Calculated properties

According to HSE, hexagonal Ba2Rh [P6_3mc] has a frequency of the lowest Γ-point optical mode (negative values denote imaginary frequencies) of 10.77 cm⁻¹.
According to GGA-PBEsol, cubic Li3Ga [Fm-3m] (-2.4% equibiaxial strain in (110)) has a frequency of the lowest Γ-point optical mode (negative values denote imaginary frequencies) of 210.0 cm⁻¹.
At the HSE level, tetragonal Au2AgZn [P4/mmm] shows a frequency of the lowest Γ-point optical mode (negative values denote imaginary frequencies) of 63.24 cm⁻¹.
At the PET-OMat-S (machine-learned potential) level, tetragonal YIn4N5 [I-4m2] shows a frequency of the lowest Γ-point optical mode (negative values denote imaginary frequencies) of 69.08 cm⁻¹.
According to r²SCAN, tetragonal TiIr2Ga [I4/mmm] has a frequency of the lowest Γ-point optical mode (negative values denote imaginary frequencies) of 117.8 cm⁻¹.
At the HSE level, tetragonal HfAlC2 [P4/mmm] (ε_[001] = +2.4%, uniaxial) shows a frequency of the lowest Γ-point optical mode (negative values denote imaginary frequencies) of 168.7 cm⁻¹.
Experimentally, unstrained ZrCoBi (F-43m) has a thermal conductivity of 9 W/(m K) (polycrystal, 295 K, less the electrons' part). According to GGA-PBEsol, ZrCoBi [F-43m] (-2% uniaxial strain along [110]) has a frequency of the lowest Γ-point optical mode (negative values denote imaginary frequencies) of 177.1 cm⁻¹, an isotropic average of the lattice thermal conductivity tensor at 300 K of 17.93 W m-1 K-1 and a direction-averaged lattice contribution to the thermal conductivity at 300 K with every element isotopically pure of 18.26 W m-1 K-1.
At the SevenNet-l3i5 (machine-learned potential) level, rhombohedral CaGa2Bi2O7 [R32] shows a frequency of the lowest Γ-point optical mode (negative values denote imaginary frequencies) of -84.50 cm⁻¹.
According to HSEsol, hexagonal YAuGa [P6_3/mmc] has a frequency of the lowest Γ-point optical mode (negative values denote imaginary frequencies) of 36.39 cm⁻¹.
At the GGA-PBEsol level, rhombohedral CsIO3 [R3m] shows a frequency of the lowest Γ-point optical mode (negative values denote imaginary frequencies) of 78.54 cm⁻¹.
According to HSE, rhombohedral AuAgCl6 [R-3] (-1.5% biaxial (0001) strain at constant perpendicular cell length) has a frequency of the lowest Γ-point optical mode (negative values denote imaginary frequencies) of 58.14 cm⁻¹.
According to GGA-PBEsol, tetragonal HfSnO4 [I4_1/amd] has a frequency of the lowest Γ-point optical mode (negative values denote imaginary frequencies) of 51.45 cm⁻¹.
According to r²SCAN, NaBi2TaO6 [R3] (-1.5% biaxial strain in the (10-10) plane) has a frequency of the lowest Γ-point optical mode (negative values denote imaginary frequencies) of 75.35 cm⁻¹, a direction-averaged optical dielectric constant of 5.113 and a n∞ (orientational average) of 2.261.
At the PBEsol+D3(BJ) level, rhombohedral Sr2AuAs [R3m] shows a frequency of the lowest Γ-point optical mode (negative values denote imaginary frequencies) of 65.39 cm⁻¹.
At the PET-OMAD-S (machine-learned potential) level, rhombohedral Pb4CdSTe4 [R-3m] shows a frequency of the lowest Γ-point optical mode (negative values denote imaginary frequencies) of 30.69 cm⁻¹.
According to HSE, tetragonal BaAg2Sn2 [I4/mmm] (+1.5% biaxial (100) strain at constant perpendicular cell length) has a frequency of the lowest Γ-point optical mode (negative values denote imaginary frequencies) of 24.59 cm⁻¹.